DFT results

compound	symmetry	system	experimental value	functional	mean atomic volume [Å3/atom]
MgTiPtCu	F-43m	-	-	SOGGA11	16
W2Nb	Cmcm	-1.2% (100) biaxial strain	-	PET-OMAD-S (machine-learned potential)	16
HgTe	P3221	-	HgTe (F-43m): volume 33.85 Å³/atom (diffraction)	PET-OMAD-S (machine-learned potential)	30
MnFe2Co3	P4/mmm	-	-	HSE06 hybrid DFT	12
KNa4CuO2Se	P4/mmm	-1.5% uniaxial strain along [001]	-	r2SCAN+rVV10	20
ZrNH	F-43m	-	-	rSCAN	10
MgScCu2	Fm-3m	-2% (111) biaxial strain	-	DFT (PBEsol)	15
ZrV3P2	I4mm	-	-	MS-B86bl	14
rock-salt ZrN	Fm-3m	-	volume 11.99 Å³/atom (diffraction)	DFT (PBEsol)	12
MgZnHg4Se4Te2	Cm	at 2 GPa	-	DFT (PBEsol)	28
YAuSn	P63mc	-	volume 22.87 Å³/atom (diffraction)	DFT-LDA	22
Zr2Sn	I4/mcm	-	-	r2SCAN meta-GGA	23